DFT results

HSE06 hybrid DFT gives Be2 Mg3 Se2 Te3 (R3m, no. 160) (+1% biaxial strain in the (0001) plane) an ε⊥ (normal to the (0001) plane) of -0.623 %.

r2SCAN meta-GGA gives In1 Y1 Zn4 (Cmmm, no. 65) a ΔEf of -0.30 eV per atom.

r2SCAN0 predicts that Hg1 Rb2 Se2 (C2/m, no. 12) has a computed energy gap of 3.25 eV.

SevenNet-l3i5 (machine-learned potential) gives Fe6CoAl (P4/mmm) an elastic tensor component C44 of 144.3 GPa, a Hill-averaged Poisson ratio of 0.355, a longitudinal sound velocity vl (polycrystalline) of 6.398 km/s, a transverse acoustic velocity vT in polycrystalline form of 3.029 km/s and a Debye temperature derived from elastic moduli of 449.2 K.

DFT-LDA predicts that C5 Fe1 O5 (C2/c, no. 15) (at 1 GPa) has a conduction-band effective mass of 4.46 mₑ.

HSE06 hybrid DFT gives Mg4 Sn3 (Immm, no. 71) (+5.4% shear strain between [100] and [010]) a computed energy gap of 0.00 eV.

r2SCAN+D3(BJ) gives C4 Cl4 S3 (P-1, no. 2) (remark: doubtful) a conduction-band effective mass of 2.16 mₑ.

r2SCAN meta-GGA predicts that Pt1 Ta1 (Pmma, no. 51) has a density ρ of 19.29 g/cm³, a mean NN distance of 2.787 Å, a unit-cell edge length a of 4.645 Å, a b lattice parameter of 2.787 Å, a unit cell dimension c of 5.003 Å and a mean Pt-site bond distance (CN = 12) of 2.839 Å.

rMS-RPBEl predicts that Z phase (NbCrN) has a computed energy gap of 0.00 eV.

HSE06 hybrid DFT gives O3 Sr1 Ti1 (P4mm, no. 99) a computed energy gap of 3.22 eV. Experiment gives O3 Sr1 Ti1 (cubic perovskite, Pm-3m) a band gap of 3.2 eV.

N12 gives Al1 Cu1 Mg1 Te3 (Cm, no. 8) (remark: doubtful) a hole eff. mass (directional harmonic avg.) of 0.322 mₑ.

TPSSh predicts that N2 O1 Ta1 Y1 (P4mm, no. 99) has a computed direct band gap of 2.335 eV. Measurements on N2 O1 Ta1 Y1 (alloy, Pnma) find a band gap of 2.1 eV (diffuse reflectance).

r2SCAN+rVV10 gives Hf1 S2 Se2 W1 (P3m1, no. 156) a density ρ of 7.454 g/cm³, a mean NN distance of 2.540 Å, a unit-cell edge length a of 3.498 Å, a unit cell dimension c of 12.28 Å and a mean Hf-site bond distance (CN = 6) of 2.513 Å.

HSE06 hybrid DFT gives PdCu4In (F-43m) a computed energy gap of 0.00 eV.

r2SCAN+rVV10 predicts that B4 Mn1 V2 (Immm, no. 71) (on the lattice of MnFe2B4) has a DOS near EF (about ±0.2 eV) of 0.325 states/eV per atom, a spin polarisation of the electronic states near the Fermi level of 3.84 %, a largest local spin magnetic moment μ_spin of 1.952 μB and an orbital part of the moment on the most strongly magnetic element of -0.008 μB.

r2SCAN meta-GGA gives Mg2 O4 Pd1 (Cmmm, no. 65) a volume of 10.8 Å3/atom.

HSEsol gives Ba1 Ge3 S4 (Cmmm, no. 65) a computed direct band gap of 0.965 eV.

DFT (PBEsol) gives Ni1 Pt1 Si2 Ti2 (R3m, no. 160) (remark: doubtful: two programs disagree under PBEsol) a conduction-band effective mass of 2.73 mₑ.

r2SCAN meta-GGA gives Co2Mo2Si3Ge (P4mm) a DOS near EF (about ±0.2 eV) of 0.748 states/eV per atom.

DFT (PBEsol) predicts that Ba2Zn2In (C2/c) has a volume of 29.3 Å3/atom.

DFT-LDA gives K2MgCoH6 (P-3m1) (at 5 GPa) a DOS near EF (about ±0.2 eV) of 0.234 states/eV per atom.

MACE-MPA-0 (machine-learned potential) gives CuV2Se4 (C2/m) a ΔEf of -0.58 eV per atom.

MACE-MPA-0 (machine-learned potential) predicts that Ca1 Ga2 Pd1 Zn1 (I-4m2, no. 119) (at 2.5 GPa) has a volume of 18.7 Å3/atom.

HSE06 hybrid DFT predicts that Ba4 O5 Pb1 (I4, no. 79) has a computed energy gap of 3.37 eV.